First-principles data

Formula & Symmetry & Functional & Remark & Result & measured \\
\hline
cubic CrBaNaH$_{6}$ & F$\bar{4}$3m, no. 216 & r²SCAN & - & maximum on-site magnetic moment 2.08 Bohr magnetons; spontaneous magnetization 0.00 T; energy of the lowest non-ferromagnetic order relative to the ferromagnetic state -1 meV per magnetic atom & - \\
RuO(PO4) & C2/c & r²SCAN & - & maximum on-site magnetic moment 1.20 Bohr magnetons; spontaneous magnetization 0.00 T; energy of the lowest non-ferromagnetic order relative to the ferromagnetic state -194 meV per magnetic atom & - \\
GdZnI₅ & C2/c & r²SCAN & the magnetic order is undecided & maximum on-site magnetic moment 7.01 Bohr magnetons; spontaneous magnetization 0.00 T; energy of the lowest non-ferromagnetic order relative to the ferromagnetic state 0.0 meV per magnetic atom & - \\
rhombohedral RuFeMg$_{2}$O$_{6}$ & R3, no. 146 & r2SCAN+U & - & maximum on-site magnetic moment 3.92 Bohr magnetons; spontaneous magnetization 0.22 T; energy of the lowest non-ferromagnetic order relative to the ferromagnetic state -25 meV per magnetic atom & - \\
orthorhombic RhNi$_{2}$ & Immm, no. 71 & PBE & - & maximum on-site magnetic moment 0.82 Bohr magnetons; spontaneous magnetization 0.75 T; abs(P(E$_{F}$)) 50 %; energy of the lowest non-ferromagnetic order relative to the ferromagnetic state 41 meV per magnetic atom & - \\
EuOs4Al2Si2 & I4/mmm & r²SCAN & - & maximum on-site magnetic moment 6.58 Bohr magnetons; spontaneous magnetization 0.48 T; abs(P(E$_{F}$)) 26 %; energy of the lowest non-ferromagnetic order relative to the ferromagnetic state 9 meV per magnetic atom & - \\
rhombohedral Co$_{7}$O$_{12}$ & R3, no. 146 & r2SCAN+rVV10 & - & maximum on-site magnetic moment 0.43 Bohr magnetons; spontaneous magnetization 0.21 T; energy of the lowest non-ferromagnetic order relative to the ferromagnetic state 12 meV per magnetic atom & - \\
tetragonal Ga$_{2}$Pt$_{7}$Ir$_{2}$Mn$_{8}$ & I4mm, no. 107 & r²SCAN & - & maximum on-site magnetic moment 4.05 Bohr magnetons; energy of the lowest non-ferromagnetic order relative to the ferromagnetic state -134.3 meV per magnetic atom & - \\
tetragonal ZnHg$_{2}$IrOs$_{2}$ & P4/mmm, no. 123 & r²SCAN & - & maximum on-site magnetic moment 0.87 Bohr magnetons; spontaneous magnetization 0.26 T; abs(P(E$_{F}$)) 12 %; energy of the lowest non-ferromagnetic order relative to the ferromagnetic state 5 meV per magnetic atom & - \\
tetragonal CrMnF$_{4}$ & I4/mcm, no. 140 & r²SCAN & - & maximum on-site magnetic moment 4.38 Bohr magnetons; spontaneous magnetization 0.17 T; energy of the lowest non-ferromagnetic order relative to the ferromagnetic state -9 meV per magnetic atom & - \\
orthorhombic CrLiTe$_{2}$ & Pnnm, no. 58 & r²SCAN & - & maximum on-site magnetic moment 3.30 Bohr magnetons; spontaneous magnetization 0.39 T; abs(P(E$_{F}$)) 76 %; energy of the lowest non-ferromagnetic order relative to the ferromagnetic state 15 meV per magnetic atom & CrLiTe2 (P-3m1): ordered moment 3.09 μB (for Cr, 1.8 K, neutron powder diffraction) \\
hexagonal FeCl$_{3}$ & P$\bar{6}$2c, no. 190 & r2SCAN+rVV10 & - & maximum on-site magnetic moment 3.89 Bohr magnetons; spontaneous magnetization 0.00 T; energy of the lowest non-ferromagnetic order relative to the ferromagnetic state -111.3 meV per magnetic atom & FeCl3 (R-3): ordered moment 4.3 μB (for Fe, 4.2 K) \\
SrCaMnTiO6 & Pma2 & r2SCAN+U & - & maximum on-site magnetic moment 2.53 Bohr magnetons; spontaneous magnetization 0.00 T; energy of the lowest non-ferromagnetic order relative to the ferromagnetic state -24 meV per magnetic atom & - \\
cubic NbCrBa$_{2}$O$_{6}$ & Fm$\bar{3}$m, no. 225 & PBE & - & maximum on-site magnetic moment 2.27 Bohr magnetons; spontaneous magnetization 0.00 T; energy of the lowest non-ferromagnetic order relative to the ferromagnetic state -54 meV per magnetic atom & - \\
epsilon-FeSi & P213 & r2SCAN+rVV10 & - & maximum on-site magnetic moment 1.19 Bohr magnetons; spontaneous magnetization 0.56 T; abs(P(E$_{F}$)) 83 %; energy of the lowest non-ferromagnetic order relative to the ferromagnetic state 1 meV per magnetic atom & FeSi (phase not stated): saturation moment per atom 0.1 μB (5 K, disordered alloy, per Fe atom, magnetisation measurements) \\
HfMn3RuRh3 & R-3m & r²SCAN & - & maximum on-site magnetic moment 3.82 Bohr magnetons; spontaneous magnetization 1.25 T; abs(P(E$_{F}$)) 71 %; energy of the lowest non-ferromagnetic order relative to the ferromagnetic state 35.4 meV per magnetic atom & - \\
orthorhombic Mn$_{2}$NiLiF$_{7}$ & Imma, no. 74 & r2SCAN+U & the magnetic order is undecided & maximum on-site magnetic moment 4.41 Bohr magnetons; spontaneous magnetization 0.00 T; energy of the lowest non-ferromagnetic order relative to the ferromagnetic state -6 meV per magnetic atom & - \\
hexagonal GaCoTi & P$\bar{6}$2m, no. 189 & PBE & - & maximum on-site magnetic moment 0.28 Bohr magnetons; spontaneous magnetization 0.02 T; abs(P(E$_{F}$)) 37 %; energy of the lowest non-ferromagnetic order relative to the ferromagnetic state 1 meV per magnetic atom & - \\
monoclinic Mn$_{3}$Li$_{2}$Rb$_{3}$O$_{8}$ & C2/m, no. 12 & r2SCAN+U & the magnetic order is undecided & maximum on-site magnetic moment 3.15 Bohr magnetons; spontaneous magnetization 0.09 T; energy of the lowest non-ferromagnetic order relative to the ferromagnetic state -66 meV per magnetic atom & - \\
tetragonal Ni$_{2}$Zn$_{4}$GeO$_{8}$ & I4/mmm, no. 139 & PBEsol & - & maximum on-site magnetic moment 1.34 Bohr magnetons; spontaneous magnetization 0.00 T; energy of the lowest non-ferromagnetic order relative to the ferromagnetic state -300 meV per magnetic atom & - \\
orthorhombic CoReP & Pnma, no. 62 & r2SCAN+rVV10 & - & maximum on-site magnetic moment 0.81 Bohr magnetons; spontaneous magnetization 0.32 T; abs(P(E$_{F}$)) 7 %; energy of the lowest non-ferromagnetic order relative to the ferromagnetic state 15 meV per magnetic atom & - \\
triclinic Cr$_{7}$O$_{12}$ & P1, no. 1 & r2SCAN+U & the magnetic order is undecided & maximum on-site magnetic moment 2.46 Bohr magnetons; spontaneous magnetization 1.11 T; abs(P(E$_{F}$)) 100 %; energy of the lowest non-ferromagnetic order relative to the ferromagnetic state 3.4 meV per magnetic atom & - \\
tetragonal Mn$_{2}$LaSrO$_{5}$ & P4/mmm, no. 123 & r2SCAN+U & - & maximum on-site magnetic moment 3.70 Bohr magnetons; spontaneous magnetization 0.00 T; abs(P(E$_{F}$)) 0.0 %; energy of the lowest non-ferromagnetic order relative to the ferromagnetic state -100 meV per magnetic atom & - \\
greenalite (Fe$_{3}$Si$_{2}$O$_{9}$H$_{4}$) & P31m, no. 157 & r2SCAN+U & the magnetic order is undecided & maximum on-site magnetic moment 3.44 Bohr magnetons; spontaneous magnetization 0.75 T; energy of the lowest non-ferromagnetic order relative to the ferromagnetic state 0.0 meV per magnetic atom & - \\